Pb₃F₅I in Cmc2₁, no. 36, P = 1.5 GPa
functional: LDA
cell volume per atom: 18.1 A^3/atom

B20 ruthenium monosilicide
functional: PBEsol
cell volume per atom: 12.9 A^3/atom

BST50 (BaSrTi₂O₆) in Fm3̄m, no. 225
functional: PET-OMat-S (machine-learned potential)
cell volume per atom: 12.7 A^3/atom

MgCd₃S₂Se₂ in Amm2, no. 38, (010) biaxial strain, ε = +1.2%
functional: PBEsol
cell volume per atom: 26.1 A^3/atom

tin dioxide (SnO₂) in C2/c, no. 15
functional: PBEsol
cell volume per atom: 16.1 A^3/atom
lab value: SnO2 (P42/mnm): volume = 11.92 Å³/atom (diffraction)

Mo₂Cr in P3̄m1, no. 164
functional: PBEsol
cell volume per atom: 14.4 A^3/atom

CaC₆ in Pm3̄m, no. 221
functional: PBEsol
cell volume per atom: 8.6 A^3/atom

Zn₂InAl₃O₈ in R3̄m, no. 166
functional: PBEsol
cell volume per atom: 10.3 A^3/atom

HfMoN₂ in P6̄m2, no. 187, (112̄0) biaxial strain, ε = +1%
functional: optB88-vdW
cell volume per atom: 11.0 A^3/atom

TaTiO4 in P-421m
functional: PET-OMat-S (machine-learned potential)
cell volume per atom: 11.5 A^3/atom

HfTaNb4N6 in Pm
functional: PET-OMAD-S (machine-learned potential)
cell volume per atom: 10.6 A^3/atom

MnFeCo₆ in P4/mmm, no. 123, (110) biaxial strain, ε = +1.6%
functional: MEAM (force field)
cell volume per atom: 11.5 A^3/atom

W₂NiCuAl₄ in P4/mmm, no. 123, (001) biaxial strain, ε = +0.8%
functional: PBEsol
cell volume per atom: 13.9 A^3/atom

W2SeO9 in P4/mmm, at 4.5 GPa
functional: MACE-MPA-0 (machine-learned potential)
cell volume per atom: 13.6 A^3/atom

orthorhombic dimolybdenum carbide, P = 2.5 GPa
functional: PBE
cell volume per atom: 12.5 A^3/atom

SnGe₆Pb in Pm, no. 6, (100) biaxial strain, ε = +2%
functional: PBE
cell volume per atom: 28.6 A^3/atom

Sn₃GeO₈ in Cmmm, no. 65
functional: SevenNet-0 (machine-learned potential)
cell volume per atom: 11.8 A^3/atom

Zn₂HfSnO₆ in R3, no. 146, -0.5% uniaxial deformation along [112̄0]
functional: SevenNet-l3i5+D3(BJ) (machine-learned potential)
cell volume per atom: 11.6 A^3/atom

CaPbS₂ in P4/mmm, no. 123
functional: PET-OMAD-S (machine-learned potential)
cell volume per atom: 24.2 A^3/atom

AgAl₃ in C2/m, no. 12
functional: PBEsol
cell volume per atom: 16.3 A^3/atom

W₂ReO₉ in Cmmm, no. 65, +1.5% uniaxial deformation along [100]
functional: PET-OMAD-S (machine-learned potential)
cell volume per atom: 13.7 A^3/atom

Co₆Pd in P3̄m1, no. 164
functional: PET-OMat-S (machine-learned potential)
cell volume per atom: 11.6 A^3/atom

Zn₂SSe in P6₃mc, no. 186
functional: PET-MAD-S 1.6 (machine-learned potential)
cell volume per atom: 21.1 A^3/atom

Hf₃Zr₂N₅ in C2/m, no. 12, (001) biaxial strain, ε = +3%
functional: SevenNet-l3i5 (machine-learned potential)
cell volume per atom: 12.3 A^3/atom